First-principles data

HSE06@PBE predicts that monoclinic SiSe₂ (C2, #5) ((001)-plane biaxial strain: -2%) has a calculated lowest direct band-gap energy E_dir of 2.503 eV. DFT-PBEsol predicts that GaAl2As3 (P3m1) (+2.4% biaxial strain in the (0001) plane) has an atomic volume of 23.8 Å³ per atom. PET-MAD-S 1.6 (machine-learned potential) gives Al3GaBi4 (P-43m) (-0.5% biaxial strain in the (001) plane) an atomic volume of 32.2 Å³ per atom. r²SCAN+rVV10 predicts that monoclinic ZnSnF₆ (Pm, #6) (-4.5% (100) biaxial strain, out-of-plane dimension fixed) has an elastic strain energy of 26.83 meV atom⁻¹ and an average of the two in-plane principal stresses (tension taken as positive) of -7.835 GPa. PET-OMAD-S (machine-learned potential) predicts that monoclinic In₄AsPSb₂ (Pm, #6) (+2% uniaxial strain parallel to [100]) has an atomic volume of 30.6 Å³ per atom. LAK predicts that monoclinic Mg₂SnSiN₄ (Pc, #7) has a calculated Eg of 2.96 eV. DFT-PBE predicts that PdNiGeSi (Pmn21) has a unit cell dimension a of 3.414 angstrom, a length of lattice vector b of 5.612 angstrom, a lattice constant c of 6.043 angstrom, a D_calc of 7.625 g/cm3 and a nearest-neighbor distance averaged over all atoms of 2.394 angstrom. r²SCAN+rVV10 gives tetragonal Al₂PAs (P4̄m2, #115) (-1% uniaxial strain parallel to [110]) an elastic strain energy of 0.529 meV atom⁻¹ and a σ_uniaxial (tensile > 0) of -0.839 GPa. rev-vdW-DF2 predicts that hexagonal BN (-3% uniaxial strain parallel to [11̄00]) has an atomic volume of 8.7 Å³ per atom. Experiment gives unstrained BN (P63/mmc) a volume of 9.04 Å³/atom (diffraction). SevenNet-0 (machine-learned potential) gives trigonal HfZr₂Ti₃N₆ (P3m1, #156) ((112̄0)-plane biaxial strain: +0.5%) an atomic volume of 10.9 Å³ per atom. MACE-MPA-0 (machine-learned potential) predicts that rhombohedral In₂AlGaSbAs₃ (R3m, #160) has a VRH shear modulus G of 22.16 GPa, a Young's modulus (Voigt–Reuss–Hill average) of 58.10 GPa, a single-crystal elastic constant C11 of 85.68 GPa, a single-crystal elastic constant C12 of 35.46 GPa, a single-crystal elastic constant C13 of 30.75 GPa and a single-crystal elastic constant C33 of 95.71 GPa. DFT-PBEsol gives rutile MgF₂ (-3% uniaxial strain parallel to [100]) an elastic strain energy of 2.447 meV atom⁻¹ and a σ_uniaxial (tensile > 0) of -2.101 GPa.